Task: estimate the r2SCAN shifted to the HSE06 gap result for LiH2As3O9 (space group P21/c).
Answer: onset of direct absorption at 1 per μm 5.46 eV, theoretical onset above band gap 0.24 eV, onset of direct absorption at 10 per μm 6.34 eV, direct absorption at 589 nm 0.00 per μm and efficiency of an ideal solar cell 0.5 μm thick by direct absorption 0.0 %

Q: What does DFT (r2SCAN) give for Ba2CuSn3 (space group Fmmm)?
A: The states at Fermi level with spin-orbit coupling is 0.20 per eV per atom.

Q: What does DFT (r2SCAN) give for Fe6CoPt (space group R-3m)?
A: The volume is 12.2 Å³ per atom.

Task: estimate the DFT (r2SCAN) result for Ag2Au4In (space group I4/mmm).
Answer: permittivity at 633 nm (ε1) -19 and permittivity at 633 nm (ε2) 8.2

Q: What does r2SCAN+U give for RaFe2F7 (space group P-1)?
A: The volume is 14.0 Å³ per atom.

Task: estimate the DFT (r2SCAN) result for VRh2Al3 (space group P4/mmm).
Answer: field gradient Vzz (V) 4.48 ×10²¹ V/m², field gradient's asymmetry (V) 0.00, quadrupole coupling size (V) 5.63 MHz, highest NQR line (V) 1.21 MHz, field gradient Vzz (Rh) 0.25 ×10²¹ V/m² and field gradient's asymmetry (Rh) 0.00

Q: What does DFT (r2SCAN) give for Sr2PdPt3Al4 (space group P-4m2)?
A: The field gradient Vzz (Sr) is 1.77 ×10²¹ V/m², the field gradient's asymmetry (Sr) is 0.64, the quadrupole coupling size (Sr) is 13.1 MHz, the highest NQR line (Sr) is 2.11 MHz, the field gradient Vzz (Pd) is 11.6 ×10²¹ V/m² and the field gradient's asymmetry (Pd) is 0.00.

Task: estimate the DFT (r2SCAN) result for SmScGe (space group I4/mmm) (remark: 4f moments left out).
Answer: log moment slope with log volume 0.13 and hydrostatic bulk modulus 73.6 GPa

Task: estimate the DFT (r2SCAN) result for FrCm(SO4)2 (space group P-3).
Answer: largest spin moment within a sphere 6.42 μB

Q: What does DFT (r2SCAN) give for NaEuP4O12 (space group P21/c)?
A: The site moments (Eu) is 5.95 μB.

Task: estimate the hybrid DFT (HSE06) result for Cs2CeScSe4 (space group P-3m1).
Answer: theoretical least direct gap 2.66 eV

Q: What does r2SCAN+rVV10 give for NaMgSnCl6 (space group P-31c)?
A: The sizes of spin moments (with spin-orbit coupling, Sn) is 0.27 μB and the net spin moment (with spin-orbit coupling) is 1.00 μB per formula unit.

Q: What does r2SCAN+rVV10 give for AgTeS2O8 (space group C2/m)?
A: The bulk modulus is 36 GPa.

Q: What does DFT (r2SCAN) give for Sc5GaS4 (space group I4/m)?
A: The quadrupole coupling size (S) is 1.07 MHz and the highest NQR line (S) is 0.577 MHz.

Q: What does r2SCAN + spin-orbit coupling give for K3Sc(PO4)2 (space group P-3)?
A: The valence spin splitting is 0.00 meV, the valence spin splitting coefficient α is 0.00 eV Å, the conduction spin splitting is 0.00 meV and the conduction spin splitting coefficient α is 0.00 eV Å.

Task: estimate the DFT (r2SCAN) result for Zr4IrC2 (space group Cmcm).
Answer: elastic constant (C11) 326 GPa, elastic constant (C12) 132 GPa, elastic constant (C13) 115 GPa, elastic constant (C22) 304 GPa, elastic constant (C23) 119 GPa and elastic constant (C33) 288 GPa

Task: estimate the DFT (r2SCAN) result for Sc5Rh2In4 (space group Pbam).
Answer: mean Bader charge (Sc) 1.46 e, mean Bader charge (Rh) -1.75 e and mean Bader charge (In) -0.96 e

Q: What does DFT (r2SCAN) give for PdAuGa4 (space group I41/amd)?
A: The field gradient Vzz (Pd) is -0.30 ×10²¹ V/m², the field gradient's asymmetry (Pd) is 0.00, the quadrupole coupling size (Pd) is 4.76 MHz, the highest NQR line (Pd) is 1.43 MHz, the field gradient Vzz (Ga) is -2.15 ×10²¹ V/m² and the field gradient's asymmetry (Ga) is 0.94.

Q: What does DFT (r2SCAN) give for MnNi6In (space group P4/mmm)?
A: The states at the Fermi level is 0.55 per eV per atom.

Q: What does DFT (r2SCAN) give for 193Ir Mössbauer spectroscopy of LiTh2Ir4Si3 (space group P-4m2)?
A: The mean isomer shift against Ir metal is 0.79 mm/s.

Task: estimate the r2SCAN+rVV10 result for C8H12CuN4O6V2 (space group P21/c).
Answer: mean Bader charge (Cu) 1.19 e, mean Bader charge (V) 2.24 e, mean Bader charge (C) 0.54 e, mean Bader charge (O) -1.01 e, mean Bader charge (N) -1.32 e and mean Bader charge (H) 0.11 e

Q: What does DFT (r2SCAN) give for Na3Pu2VSe6 (space group C2/m)?
A: The volume is 24.8 Å³ per atom.

Task: estimate the DFT (r2SCAN) result for Zr2Mn3Si4 (space group P21/c).
Answer: largest spin moment within a sphere 3.08 μB and best other order less best altermagnet -51 meV per magnetic atom

Task: estimate the hybrid DFT (HSE06) result for RbCuC2 (space group P42/mmc).
Answer: theoretical least direct gap 3.09 eV and theoretical band gap with spin-orbit coupling 3.05 eV

Q: What does DFT (r2SCAN) give for AuIrS2 (space group P63/mmc)?
A: The shear modulus is 40.4 GPa, the Young's modulus is 110 GPa, the Poisson ratio is 0.36, the density is 9.79 g/cm³, the hydrostatic bulk modulus is 123 GPa and the universal anisotropy index is 2.1.

Q: What does r2SCAN+U give for Pr2NiO4 (space group I4/mmm)?
A: The mean electron effective mass is 0.47 electron masses.

Task: estimate the hybrid DFT (HSE06) result for Ca4PSe2Br (space group P2/m).
Answer: theoretical least direct gap 1.65 eV and theoretical band gap with spin-orbit coupling 1.64 eV

Task: estimate the hybrid DFT (HSE06) result for GaAlO3 (space group R32).
Answer: theoretical band gap 6.03 eV
Experiment gives GaAlO3 (alloy, R-3c) a band gap of 6.45 eV (film, XPS energy-loss onset).

Q: What does DFT (r2SCAN) give for Y2Zr3Ni4 (space group P21/c)?
A: The resistivity times mean free path along worst axis is 36.4 ×10⁻¹⁶ Ω m².

Q: What does DFT (r2SCAN) give for Y2MgCu2 (space group C2/c)?
A: The colour CIELAB (L*) is 85, the colour CIELAB (a*) is -1, the colour CIELAB (b*) is 17 and the colour CIELAB (C*) is 17.

Q: What does DFT (r2SCAN) give for SrMg2(PO4)2 (space group P-3)?
A: The hole mass (in the ab plane) is 27 m_e and the hole mass (along c) is 4.1 m_e.

Task: estimate the hybrid DFT (HSE06) result for beta-HgS (space group F-43m).
Answer: theoretical least direct gap 0.39 eV, theoretical band gap with spin-orbit coupling 0.34 eV and theoretical least direct gap with spin-orbit coupling 0.34 eV
When HgS (F-43m) is measured, the optical gap is 0.54 eV (film, absorption edge from transmission and reflection).